DD-PBE0 predicts that triclinic C4F12P2 [#2] (0.5 GPa) has a calculated VBM–CBM gap of 7.35 eV.
DD-RSH-CAM predicts that rhombohedral BaAl2SnO6 [#148] has a calculated VBM–CBM gap of 7.31 eV.
LC-ωPBE gives orthorhombic BaS2 [#71] a calculated VBM–CBM gap of 7.27 eV. In experiments on BaS2 (C2/c), the band gap is 2.72 eV (nanostructure, diffuse reflectance).
DFT (LDA) predicts that tetragonal LaIrGa3 [#107] has a calculated VBM–CBM gap of 0.00 eV.
DFT-HSE06 predicts that orthorhombic In2Ga2N3As [#25] (+3.6% (010) biaxial strain, out-of-plane dimension fixed) has a calculated VBM–CBM gap of 0.00 eV.
GW (G₀W₀@PBEsol) gives rocksalt ZrN [#225] a calculated VBM–CBM gap of 0.00 eV. Experimentally, it has a band gap of 0 eV (NaCl type, a metal, no gap).
DFT-HSE06 gives trigonal In3Ga2AlSb6 [#156] a calculated VBM–CBM gap of 0.27 eV.
DD-r2SCANH predicts that tetragonal K2BaSrSb2 [#115] has a calculated VBM–CBM gap of 2.22 eV.
PBEsol+SOC gives tetragonal NaCuAsO4 [#82] a calculated VBM–CBM gap of 0.64 eV.
OFR2 gives tetragonal Sn3Ge2C [#119] (-1% [001] uniaxial strain) a calculated VBM–CBM gap of 0.00 eV.
r2SCAN+rVV10 predicts that SnTiO3 [P21/m] has a calculated VBM–CBM gap of 2.23 eV. Measurements on SnTiO3 (R-3) find a band gap of 1.82 eV (powder, diffuse reflectance).
MS1 gives rhombohedral Ni4Au [#166] (2 GPa) a calculated VBM–CBM gap of 0.00 eV.
DD-RSH-CAM gives monoclinic Sr2PdPtH8 [#12] a calculated VBM–CBM gap of 2.98 eV.
r2SCAN+D3(BJ)-ATM predicts that trigonal HfNb2Au9 [#164] has a calculated VBM–CBM gap of 0.00 eV.
DFT-r2SCAN gives trigonal TaNb2VN4 [#156] a calculated VBM–CBM gap of 0.00 eV.
HISS+SOC predicts that Mg2TaN3 [C2/c] has a calculated VBM–CBM gap of 3.22 eV.
DFT-r2SCAN predicts that ilmenite-type MgGeO3 [R-3] (-3% uniaxial strain along [0001]) has a calculated VBM–CBM gap of 4.84 eV. In the lab, unstrained MgGeO3 (Pbca) shows an optical gap of 5.68 eV (polycrystal, 295 K, diffuse reflectance).
DFT-r2SCAN predicts that rhombohedral ZnSnAsSb [#160] (remark: doubtful: the gap is so narrow that the bands may be crossed or inverted) has a calculated VBM–CBM gap of 0.14 eV.
DFT-HSE06 gives rhombohedral RbNaSn2Cl6 [#146] (with the lattice vectors of KNaSn2Cl6) a calculated VBM–CBM gap of 3.90 eV.
GW (G₀W₀@r2SCAN) gives orthorhombic CsKAuBi [#40] a calculated VBM–CBM gap of 1.64 eV.
DFT-HSE06 gives orthorhombic ordered Ga0.25Al0.75As [#25] a calculated VBM–CBM gap of 2.09 eV. In experiments on Ga0.25Al0.75As (alloy, F-43m), the band gap is 2.0 eV (300 K, indirect, Schottky barrier photoresponse).
r2SCAN+D3(BJ) gives Ag2ScInS4 [I-4] a calculated VBM–CBM gap of 1.96 eV.
DFT-HSE06 predicts that 10H-ZnS [P63mc] (-2.4% biaxial strain in the (0001) plane, other dimensions held) has a calculated VBM–CBM gap of 3.57 eV. Experimentally, unstrained ZnS (phase not stated) has a band gap of 3.66 eV (300 K).
MVS gives tetragonal ordered MgSe0.5S0.5 [#115] (4/4 superlattice) a calculated VBM–CBM gap of 4.08 eV.
DFT-HSE06 gives orthorhombic LaBiAl2O6 [#44] (+3% strain along the [100] axis, no transverse cell relaxation) a calculated VBM–CBM gap of 4.83 eV.
vdW-DF2 gives gamma′-Ni3Al (+2% strain along the [001] axis, no transverse cell relaxation) a calculated VBM–CBM gap of 0.00 eV. Measurements on unstrained Ni3Al (Cu3Au type, Pm-3m) find a band gap of 0 eV (a metal, no gap).
AM05 gives cubic AuIn2 [#225] (+1% (110) biaxial strain) a calculated VBM–CBM gap of 0.00 eV. When unstrained AuIn2 (Fm-3m) is measured, the band gap is 0 eV (a metal, no gap).
HSE03 predicts that trigonal VSi5C6 [#156] has a calculated VBM–CBM gap of 0.00 eV.
AM05 gives Cd2GeO4 [C2/m] a calculated VBM–CBM gap of 0.49 eV. Experiment gives Cd2GeO4 (amorphous) an optical gap of 3.4 eV.
DFT-HSE06 gives tetragonal Ca2ScTaO6 [#123] a calculated VBM–CBM gap of 4.54 eV.
rMS-RPBEl predicts that orthorhombic Al2NP [#31] (+3% (001) biaxial strain, out-of-plane dimension fixed) has a calculated VBM–CBM gap of 0.41 eV.
MS-B86bl predicts that IrPtNi2Ge2 [P4mm] has a calculated VBM–CBM gap of 0.00 eV.